Calculated properties

crystal  space group  case  method  remark  result  expt.
GaInS2  P-6m2  under biaxial strain of +0.75% in the (0001) plane  PBE+D3(BJ)  -  ε_zz (z normal to the (0001) plane) -0.459 %  -
vanadium dioxide (VO2)  P4_2/mnm  at the lattice parameters of TaO2  PBE  -  density of states within about 0.2 eV of the Fermi energy 0.591 states/eV per atom; spin polarisation of the electronic states near the Fermi level 99.87 %; maximum local spin moment 1.276 μ_B  -
Al3GaO6  R3  +1.5% axial strain in the [0001] direction  PBEsol  -  volume per atom 8.9 Å3/atom  -
Ga4SbP3As2  Cm  -1% biaxial strain in the (001) plane  PBEsol  -  longest Ga–X distance (X = first-shell neighbor) 2.486 Å; ε_zz (z normal to the (001) plane) 0.877 %  -
Ni3Co3FeMn  P-4m2  at 6 GPa  PBEsol  -  magnetic moment per atom 1.32 μ_B/atom  -
bismuth manganite (BiMnO3)  R3  -  LDA  not the ground state  maximum local spin moment 4.033 μ_B  BiMnO3 (monoclinic perovskite, C2): ordered moment = 3.2 μB (for Mn, 20 K, neutron powder diffraction)
Mg3SSeTe  P3m1  +1% uniaxial strain along [11-20], other dimensions held  HSE06@PBE  -  calculated energy gap 2.14 eV  -
Gd2SeO  R-3m  -  r2SCAN  -  maximum local spin moment 6.839 μ_B  -
Zn4HgTe5  I-4  -  PBEsol  -  harmonic average of the effective mass of holes over crystal directions 0.146 m0  -
Be  P63/mmc  +0.8% biaxial strain in the (0001) plane  PBE  -  density of states within about 0.2 eV of the Fermi energy 0.058 states/eV per atom; strain energy per atom 1.212 meV per atom; average in-plane normal stress (+ tensile, − compressive) 3.008 GPa  -
wurtzite gallium arsenide  P6_3mc  (0001) biaxial strain, ε_∥ = +2.4%, ε_⊥ = 0  GFN1-xTB (tight binding)  -  lowest optical-branch frequency at the BZ center (negative for an imaginary mode) 49.77 cm⁻¹  -
Mn2Pb3Ge4O14  P321  -  PBE+U  -  maximum local spin moment 3.820 μ_B  -
MnFePtPd  Pmmm  at 2.5 GPa  PBEsol  -  magnetic moment per atom 0.00 μ_B/atom  -
AlBi2ScO6  R3  -  MS2  -  harmonic average of the effective mass of holes over crystal directions 1.011 m0  -
tetragonal PbTiO3  P4mm  +4.5% uniaxial strain along [110]  GW (G₀W₀@LDA)  -  calculated energy gap 2.98 eV  -
antifluorite Na2Se  Fm-3m  -  PBEsol  -  volume per atom 25.8 Å3/atom  volume = 26.31 Å³/atom (diffraction)